K2ScTlI6 in R3, potassium-site strontium (site 1 of 2), 1-in-8 replacement
functional: B1WC
calculated largest gap near EF: 2.908 eV
net μ_spin per cell: 1 μB
largest on-site spin moment: 0.262 μB

Ca2LaNbO6 in Pc, Ta substituting for Nb, 1 in 4
functional: PBEsol
calculated largest gap near EF: 3.577 eV
calculated energy separation between the highest filled and lowest empty states: 3.577 eV

β-MgMoO4 in C2/m, Ga substituting for Mg (site 1 of 2), 1 in 8
functional: HSE06
calculated largest gap near EF: 4.478 eV
calculated energy separation between the highest filled and lowest empty states: 0.085 eV
net μ_spin per cell: 1 μB
largest on-site spin moment: 0.153 μB
observed: MgMoO4 (C2/m): optical gap = 4.97 eV (the energy at which the edge's Urbach tails converge, from 100 to 500 K, by optical absorption, on a single crystal)

Cs4FeO3 in P-1, neutral cesium vacancy (site 4 of 4), 32-site supercell
functional: HSEsol
calculated largest gap near EF: 1.597 eV
calculated energy separation between the highest filled and lowest empty states: 1.597 eV
net μ_spin per cell: 15 μB
largest on-site spin moment: 3.405 μB

Ag2PdO2 in C2/m, neutral oxygen vacancy, 35-site supercell
functional: HSE06
calculated largest gap near EF: 1.346 eV
calculated energy separation between the highest filled and lowest empty states: 1.346 eV

orthorhombic silicon disulfide in Ibam
functional: DD-PBE0
calculated largest gap near EF: 4.432 eV
calculated energy separation between the highest filled and lowest empty states: 4.432 eV

mcbirneyite (copper(II) orthovanadate)
functional: HSE12s
calculated largest gap near EF: 3.879 eV
calculated energy separation between the highest filled and lowest empty states: 3.879 eV
largest on-site spin moment: 0.830 μB
observed: band gap = 2.18 eV (powder, diffuse reflectance)

CsSnTe2S in P-1, cesium-site potassium, 25% K doping
functional: PBEsol
calculated largest gap near EF: 0.542 eV
calculated energy separation between the highest filled and lowest empty states: 0.542 eV

BaTiS4 in C2/c
functional: HSE06
calculated largest gap near EF: 2.313 eV
calculated energy separation between the highest filled and lowest empty states: 2.313 eV

ordered In0.25Ga0.125Al0.625N in Cm
functional: r2SCAN0
calculated largest gap near EF: 4.152 eV
calculated energy separation between the highest filled and lowest empty states: 4.152 eV

ordered BeGeP0.5As1.5 in C2
functional: BLYP
calculated largest gap near EF: 0.821 eV
calculated energy separation between the highest filled and lowest empty states: 0.821 eV

Hg2SiTe4 in I-4
functional: HSE06
calculated largest gap near EF: 1.323 eV
calculated energy separation between the highest filled and lowest empty states: 1.323 eV

ordered In0.25Ga0.75Te0.25S0.75 in P3m1
functional: HSE06+D3(BJ)
calculated largest gap near EF: 1.154 eV
calculated energy separation between the highest filled and lowest empty states: 1.154 eV

KGaSb4 in Pnma
functional: r2SCAN0
calculated largest gap near EF: 1.576 eV
calculated energy separation between the highest filled and lowest empty states: 1.576 eV

antimony sulfide iodide in C2/m, iodine-site tellurium, 1-in-12 replacement
functional: PBEsol
remark: doubtful: the moment doesn't fit the electron count, so bands are partly filled on this k-mesh
calculated largest gap near EF: 1.018 eV
calculated energy separation between the highest filled and lowest empty states: 0.000 eV
observed: undoped SbSI (phase not stated): optical gap = 1.95 eV (single crystal, light polarized perpendicular to spontaneous polarization, optical absorption)

Al4B2As3Sb3 in Cm
functional: HSE06
calculated largest gap near EF: 0.859 eV
calculated energy separation between the highest filled and lowest empty states: 0.859 eV